Calculated properties

[DFT (PBE)] cubic KSrSnBiO6 in F-43m: density = 6.240 g/cm³, mean distance to the nearest neighbour = 2.252 Å, lattice constant a = 8.368 Å, mean distance from the Sn site to its 6 nearest neighbours = 2.070 Å
[DFT (PBE)] tetragonal MoGeSi in I4mm: density = 7.522 g/cm³, mean distance to the nearest neighbour = 2.638 Å, lattice constant a = 3.277 Å, lattice constant c = 8.083 Å, mean distance from the Mo site to its 10 nearest neighbours = 2.678 Å
[DFT (PBEsol)] monoclinic NiPdSi2 in P21/m: density = 6.944 g/cm³, mean distance to the nearest neighbour = 2.326 Å, lattice constant a = 5.373 Å, lattice constant b = 3.382 Å, lattice constant c = 5.824 Å, β of the conventional cell = 90.48 °
[DFT (PBEsol)] trigonal Sn4GeSiO8 in P3m1: density = 5.228 g/cm³, mean distance to the nearest neighbour = 1.941 Å, lattice constant a = 6.749 Å, lattice constant c = 5.666 Å, mean distance from the Sn site to its 6 nearest neighbours = 2.505 Å
[PBE+D3(BJ)] hexagonal WMoS4 in P-6m2: density = 6.513 g/cm³, mean distance to the nearest neighbour = 2.403 Å, lattice constant a = 3.151 Å, lattice constant c = 12.10 Å, mean distance from the S site to its 3 nearest neighbours = 2.403 Å
[DFT (PBEsol)] antiperovskite Ti3TlC: density = 8.015 g/cm³, mean distance to the nearest neighbour = 2.279 Å, lattice constant a = 4.209 Å, mean distance from the Ti site to its 2 nearest neighbours = 2.105 Å [expt.: a = 4.209 Å (cubic antiperovskite)]
[DFT (PBEsol)] tetragonal Rb3YF6 in I4/mmm: density = 3.270 g/cm³, mean distance to the nearest neighbour = 2.312 Å, lattice constant a = 7.006 Å, lattice constant c = 9.503 Å, mean distance from the Y site to its 4 nearest neighbours = 2.141 Å [expt.: a = 6.55, c = 9.4 Å (diffraction)]
[DFT (PBE)] Cr3Si-type Mo3Si, -2% biaxial strain in the (110) plane: density = 9.110 g/cm³, mean distance to the nearest neighbour = 2.498 Å, shortest distance from Mo to its first shell of neighbours = 2.403 Å, longest distance from Mo to its first shell of neighbours = 3.023 Å, strain normal to the (110) plane = 1.729 % [expt.: unstrained Mo3Si (A15, Pm-3n): density 8.97 g/cm³ (from lattice constants, X-ray)]
[DFT (PBE)] K5NaTe3 in P-62m: density = 2.462 g/cm³, mean distance to the nearest neighbour = 3.297 Å, lattice constant a = 9.628 Å, lattice constant c = 5.052 Å, mean distance from the Te site to its first shell of neighbours = 2.956 Å
[DFT (PBE)] trigonal W3CrFe8 in P3m1 (remark: doubtful): density = 12.15 g/cm³, mean distance to the nearest neighbour = 2.425 Å, lattice constant a = 4.637 Å, lattice constant c = 7.709 Å, mean distance from the Cr site to its 16 nearest neighbours = 2.750 Å
[DFT (PBE)] zinc-blende GaSb in F-43m: density = 5.297 g/cm³, mean distance to the nearest neighbour = 2.691 Å, lattice constant a = 6.216 Å, mean distance from the Ga site to its 4 nearest neighbours = 2.691 Å [expt.: density 5.613 g/cm³ (300 K), a = 6.09 Å (single crystal, 300 K)]
[DFT (PBE)] A15 Mo3Pt in Pm-3n: density = 12.76 g/cm³, mean distance to the nearest neighbour = 2.578 Å, lattice constant a = 5.009 Å, mean distance from the Pt site to its 12 nearest neighbours = 2.800 Å [expt.: a = 4.989 Å (A15)]
[DFT (PBEsol)] CoNiSi in F-43m: density = 6.478 g/cm³, mean distance to the nearest neighbour = 2.298 Å, lattice constant a = 5.306 Å, mean distance from the Co site to its 4 nearest neighbours = 2.298 Å
[DFT (PBE)] BaSrPbSnO6 in P3m1: density = 5.585 g/cm³, mean distance to the nearest neighbour = 2.213 Å, lattice constant a = 6.209 Å, lattice constant c = 5.760 Å, mean distance from the Pb site to its 6 nearest neighbours = 2.217 Å
[r2SCAN meta-GGA] hexagonal GeSe in P63mc, at 2 GPa: density = 4.649 g/cm³, mean distance to the nearest neighbour = 2.567 Å, shortest distance from Ge to another atom = 2.567 Å [expt.: GeSe (orthorhombic, Pnma) at ambient pressure: density 5.52 g/cm³]
[DFT (PBE)] tetragonal Zn4Bi2S in P4/mmm: density = 6.628 g/cm³, mean distance to the nearest neighbour = 2.789 Å, lattice constant a = 5.660 Å, lattice constant c = 5.564 Å, mean distance from the Bi site to its 6 nearest neighbours = 2.814 Å